Simulation summary

crystal & symmetry & case & theory & result & lab value \\
\hline
Hf4CuC2S & P-6m2 & - & r²SCAN & formation energy -1.01 eV atom⁻¹ & - \\
SrH2PbO2BrCl & Cm & +3% uniaxial strain along [100] & GGA-PBEsol & strain-induced change in total energy 1.602 meV atom⁻¹; axial stress under uniaxial loading (tensile positive) 0.917 GPa & - \\
ScAl2N3 & I-4m2 & - & r²SCAN & volume per atom 11.7 Å³ per atom & - \\
Nb4ZnSiC2 & P-6m2 & - & SevenNet-0 (machine-learned potential) & C44 69.29 GPa; Poisson's ratio (Hill) 0.347; polycrystalline P-wave velocity 5.815 km s⁻¹; transverse elastic wave velocity in the polycrystal 2.816 km s⁻¹; θD^el 385.9 K & - \\
B1 calcium selenide & - & - & r²SCAN & calculated energy band gap 2.53 eV & band gap 3.85 eV \\
Na3H2F & I4/mmm & - & r2SCAN+D4 & volume per atom 13.0 Å³ per atom & - \\
LaYTl2S4 & P2/m & +0.8% biaxial strain in the (001) plane & MACE-MPA-0 (machine-learned potential) & volume per atom 28.6 Å³ per atom & - \\
intermetallic PtCd3 & P4/mmm & - & HSE & calculated energy band gap 0.00 eV & - \\